GGA-PBEsol predicts that GaAlSb2 (Pmm2) has a ΔHf of -0.11 eV atom⁻¹.
PET-OMAD-S (machine-learned potential) predicts that ZrScC4 (P6/mmm) (remark: doubtful: it relaxed to a cell whose proportions differ from the given one's by over 8%) has a lowest zone-center optical phonon frequency (negative if imaginary) of 126.4 cm^-1.
r²SCAN gives YRuIn5 (P4/mmm, #123) a V/N of 22.9 Å3/atom.
rVV10 gives Sb4TeSe3Cl4 (P3m1) a calculated smallest valence-to-conduction band gap at the same k-point of 0.743 eV.
GGA-PBEsol predicts that potassium hexafluoroosmate(V) (KOsF6) (R-3, #148) has a magnetic moment per atom of 0.38 μ_B/atom.
rVV10 gives C22H12N2O2S (P-1) (at 1 GPa) a lowest zone-center optical phonon frequency (negative if imaginary) of 40.85 cm^-1.
r2SCAN+D3(BJ) predicts that carbon disulphide (CS2) (Pbcn, #60) has a calculated smallest valence-to-conduction band gap at the same k-point of 3.164 eV.
mBEEF predicts that Fe3CoPt4 (C2/m, #12) (remark: doubtful: it includes the strain energy of another functional's geometry) has a ΔHf of -0.39 eV atom⁻¹.
r2SCAN+D3(BJ) predicts that Al6Se5S (P3m1, #156) (under biaxial strain of -3% in the (0001) plane) (remark: doubtful) has an effective mass of electrons of 0.52 m0.
AK13 predicts that CaTiN2O8 (P-3) (remark: doubtful) has an effective mass of electrons of 7.12 m0.
MACE-MPA-0 (machine-learned potential) predicts that Ti3V2C3N2 (I4/mmm, #139) has a second-order elastic constant C44 of 154.2 GPa, a Poisson's ratio (Voigt–Reuss–Hill average) of 0.236, a vL (polycrystal) of 9.960 km s⁻¹, an aggregate shear-wave velocity VS of 5.857 km s⁻¹ and a Debye temperature from elastic wave velocities of 911.1 K.
rSCAN gives Ti2TaAl3 (Cmmm, #65) (ε_[100] = -3.6%, uniaxial) a reflectivity at 589 nm of 50.18 %, an index of refraction n for 589 nm light of 2.995, an imaginary refractive index (589 nm) of 2.844, an index of refraction n for 193 nm light of 2.118 and an imaginary refractive index (193 nm) of 2.500.
GAM gives molybdenum(IV) oxybromide (MoOBr2) (C2/m, #12) (at a pressure of 6 GPa) a calculated VBM–CBM gap of 0.00 eV.
r2SCAN+rVV10 predicts that carbon dioxide (CO2) (R-3c, #167) has a V/N of 13.5 Å3/atom. Experimentally, CO2 (Pa-3) has a volume of 14.82 Å³/atom (150 K, diffraction).
r²SCAN gives TaRh2B4 (Immm, #71) an electronic density of states near the Fermi level (within about 0.2 eV) of 0.204 states/eV per atom, a G_Hill of 169.9 GPa, an E_VRH of 432.2 GPa, a Poisson's ratio (Voigt–Reuss–Hill average) of 0.272, a vL (polycrystal) of 7.089 km s⁻¹ and an aggregate shear-wave velocity VS of 3.970 km s⁻¹.
SOGGA11 gives Sr2ZrHfO6 (C2/m) a calculated VBM–CBM gap of 3.90 eV.